Simulation summary

We ran DFT-LDA on CdPbSe₂ in P4/mmm, #123 and found that its calculated electronic band gap is 0.00 eV. When Rb₂CsKAg₄S₄ in C2/m, #12 ((100)-plane biaxial strain: +2%, cell clamped out of plane) is calculated with GW (G0W0 from r2SCAN), the calculated electronic band gap is 1.26 eV. When PtAgCu in P3m1, #156 is calculated with AM05, the calculated electronic band gap is 0.00 eV. When ZrTaSi in I4/mmm, #139 (+4.5% shear deformation between [001] and [100]) is calculated with HSE12, the calculated electronic band gap is 0.00 eV. When hexagonal gallium phosphide is calculated with QSGW, the calculated electronic band gap is 2.46 eV. Experiment gives GaP (wurtzite, P63mc) a band gap of 2.13 eV (nanostructure, 4 K). When Na2HgSiS4 in I-42m is calculated with vdW-DF3-opt2, the calculated electronic band gap is 1.10 eV. We ran HSE06 hybrid DFT on Al2Si in P4/nmm (on the lattice of Mg2Si) and found that its calculated electronic band gap is 0.00 eV. When YCuMnGe₂ in I4̄m2, #119 (ε_[110] = -0.75%, uniaxial) is calculated with HISS, the calculated electronic band gap is 0.00 eV.